Within PET-OMAD-S (machine-learned potential), PbSi3C4 (space group #215) is found to have a heat of formation of 0.33 eV atom⁻¹.
Within PET-OMAD-S (machine-learned potential), yttrium molybdenum nitride (YMo4N5) (space group #123) (uniaxial strain ∥ [001]: +1.5%) is found to have an energy difference ΔE with respect to the unstrained lattice of 1.648 meV per atom and a uniaxial stress σ (positive in tension) of 2.050 GPa.
Within DFT-PBE, In6GaTe6Se (space group #160) (remark: doubtful: it includes the strain energy of another functional's geometry) is found to have a heat of formation of -0.30 eV atom⁻¹.
Within DFT-PBE, P2-NaCoO2 (space group #194) is found to have a heat of formation of -1.29 eV atom⁻¹.
Within SevenNet-0 (machine-learned potential), potassium tantalum bismuth oxide (K2TaBiO6) (space group #123) (at p = 4 GPa) is found to have a mean atomic volume of 13.8 Å^3/atom.
Within DFT-PBE, a sheet of MoS2 (-1.2% biaxial strain in its plane) is found to have a hole conductivity effective mass (directional harmonic mean) of 0.590 m_0, an energy difference ΔE with respect to the unstrained lattice of 4.802 meV per atom and a mean in-plane 2D stress (positive = tensile) of -2.075 N/m.
Within PET-OMat-S (machine-learned potential), the Fe-Pt compound FePt (space group #166) is found to have a mean atomic volume of 14.1 Å^3/atom. Experimentally, FePt (P4/mmm) has a volume of 13.80 Å³/atom (diffraction).
Within revTPSS, Ge3Si (space group #160) ([0001], [11-20] shear strain component = +3.6%) is found to have an energy difference ΔE with respect to the unstrained lattice of 4.189 meV per atom and a shearing stress of 1.667 GPa.
Within PBE+D3(BJ), zirconium chloride (ZrCl4) (space group #13) (at p = 2 GPa) is found to have a calculated minimum direct band gap of 3.353 eV.
the Fe-Co-Mn compound Fe2CoMn (space group #166) was studied in PET-OMat-S (machine-learned potential), where its mean atomic volume equals 10.5 Å^3/atom.
demicheleite-(Cl) (BiSCl) (space group Pnma) (-4.5% uniaxial strain along [010]) was studied in PBE+D3(BJ), where its mean atomic volume equals 24.8 Å^3/atom. In the lab, unstrained BiSCl (Pnma) shows a volume of 25.79 Å³/atom (diffraction).
Within DFT-PBE, Ga2SeS (space group Pmn21) is found to have a mean atomic volume of 25.5 Å^3/atom.
Hg4ZnSeTe4 (space group #82) was studied in SevenNet-l3i5 (machine-learned potential), where its heat of formation equals -0.24 eV atom⁻¹.
2H-MoTe2 (space group #194) was studied in r2SCAN+rVV10, where its calculated band gap equals 0.87 eV. As measured, it has a band gap of 0.86 eV (2H, 300 K, near-infrared transmission in diamond anvil cell).
W2CuAl5 (space group P4/mmm) (-0.8% uniaxial strain along [100]) was studied in DFT-PBEsol, where its density of states within about 0.2 eV of the Fermi energy equals 0.121 states/eV per atom, its energy difference ΔE with respect to the unstrained lattice equals 0.460 meV per atom and its uniaxial stress σ (positive in tension) equals -1.342 GPa.
Within PET-MAD-S 1.6 (machine-learned potential), wurtzite MgTe (space group P63mc) (+1% biaxial strain in the (11-20) plane) is found to have a mean atomic volume of 34.2 Å^3/atom. In experiments on unstrained MgTe (P63mc), the volume is 32.42 Å³/atom (diffraction).
beta-tridymite SiO2 (space group #194) (-2% equibiaxial strain in (11-20)) was studied in PBE+D3(BJ), where its calculated band gap equals 6.86 eV. Measurements on unstrained SiO2 (quartz, P3121) find a band gap of 9.0 eV (approximate).
tantalum tungsten chromium carbide (TaWCrC) (space group #164) (+2.4% strain along [0001], no Poisson relaxation) was studied in vdW-DF-cx, where its density of states within about 0.2 eV of the Fermi energy equals 0.869 states/eV per atom.
beryllium cadmium oxide (Be3CdO4) (space group #121) was studied in r2SCAN+rVV10, where its calculated minimum direct band gap equals 3.741 eV.
Ge9C (space group #160) was studied in GFN1-xTB (tight binding), where its mean atomic volume equals 22.0 Å^3/atom.
Within GW (G0W0@PBE), indium phosphide (InP) (+1% biaxial (001) strain at constant perpendicular cell length) is found to have a calculated minimum direct band gap of 0.870 eV. When unstrained InP (zincblende, F-43m) is measured, the band gap is 1.29 eV (300 K).
A 2D form of indium telluride (In2Te3) (in-plane strain: +2.25%, biaxial) was studied in revPBE, where its vacuum work function equals 5.17 eV.
Within SevenNet-l3i5 (machine-learned potential), cadmium zinc oxide (CdZn2O3) (space group #156) is found to have a heat of formation of -1.25 eV atom⁻¹.
Within DFT-PBEsol, Ag6SiWO8 (space group R3) (remark: doubtful: it includes the strain energy of another functional's geometry) is found to have a heat of formation of -1.00 eV atom⁻¹.
Within PET-OMAD-S (machine-learned potential), the Nb-Mo compound Nb2Mo (space group #164) is found to have a mean atomic volume of 16.7 Å^3/atom.
zirconium titanium vanadium nitride (Zr2Ti2VN5) (space group #166) (+0.8% equibiaxial strain in (0001)) was studied in DFT-PBEsol, where its unit-cell parameter a equals 3.086 angstrom, its lattice parameter c equals 37.16 angstrom, its density ρ equals 6.486 g/cc, its average nearest-neighbor distance ⟨d_NN⟩ equals 2.155 angstrom, its shortest bond length from V to its first coordination sphere equals 2.105 angstrom and its maximum first-shell bond length around vanadium equals 2.105 angstrom.
TiPd4Te6Se4 (space group #156) was studied in vdW-DF-cx, where its heat of formation equals -0.37 eV atom⁻¹.
Within BLYP, strontium hafnium tin oxide (Sr2HfSnO6) (space group #123) (at p = 5 GPa) is found to have a calculated minimum direct band gap of 2.910 eV.
Fe3SSe2 (space group #129) was studied in DFT (r2SCAN), where its density of states within about 0.4 eV of the Fermi energy equals 0.663 states/eV per atom.
wolframite-type ScTaO4 (space group P2/c) (-4.5% biaxial strain in the (001) plane) was studied in BLYP, where its mean atomic volume equals 11.6 Å^3/atom.
Fe3Ni3AlSb (space group Amm2) (+1.5% biaxial strain in the (001) plane, other dimensions held) was studied in AM05, where its density of states within about 0.2 eV of the Fermi energy equals 0.874 states/eV per atom, its spin polarization near the Fermi level equals -34.97 % and its largest atomic spin magnetic moment equals 2.078 μ_B.
the Al-Cu compound AlCu (space group #221) was studied in DFT (r2SCAN), where its mean atomic volume equals 12.9 Å^3/atom. Experimentally, AlCu (C2/m) has a volume of 14.03 Å³/atom (diffraction).